Fr1 In1 S2 (space group C2/c)
functional: GGA-PBEsol
remark: without LO-TO splitting
ω_max(Γ): 337 cm-1

Co5 Fe1 (space group P-62m)
functional: PET-OMat-S (machine-learned potential)
remark: without LO-TO splitting
ω_max(Γ): 266 cm-1

m-LaNbO4
functional: r²SCAN
remark: without LO-TO splitting
ω_max(Γ): 803 cm-1
measured: highest zone-centre phonon 803 cm⁻¹ (at room temperature, by Raman spectroscopy, on a polycrystal)

Br6 Mg1 Rb1 Sb1 (space group P312)
functional: r²SCAN
remark: without LO-TO splitting
ω_max(Γ): 244 cm-1

Cd3 Se1 Te3 Zn1 (space group Pmm2)
functional: GGA-PBEsol
remark: without LO-TO splitting
ω_max(Γ): 184 cm-1

Hg1 Se4 Si1 Tl2 (space group I-42m), shear strain of +1.2% between the [110] and [001] directions
functional: r²SCAN
remark: without LO-TO splitting
ω_max(Γ): 395 cm-1

LaAuAs (space group P63/mmc)
functional: GGA-PBEsol
remark: without LO-TO splitting
ω_max(Γ): 199 cm-1

Hf3W2 (space group R-3m), on the lattice of Ta3W2
functional: HSE
remark: without LO-TO splitting
ω_max(Γ): 218 cm-1

Ir1 Na1 Se2 (space group R3m)
functional: GGA-PBEsol
remark: without LO-TO splitting
ω_max(Γ): 221 cm-1

NiAl4 (space group R-3m)
functional: HISS
remark: without LO-TO splitting
ω_max(Γ): 376 cm-1

Mo3WO12 (space group Cm), at 2 GPa
functional: r²SCAN
remark: without LO-TO splitting
ω_max(Γ): 1040 cm-1

Co2N (space group Pnnm), +3.6% shear strain between [010] and [100]
functional: HISS
remark: doubtful: it relaxed to a cell whose proportions differ from the given one's by over 8%; without LO-TO splitting
ω_max(Γ): 666 cm-1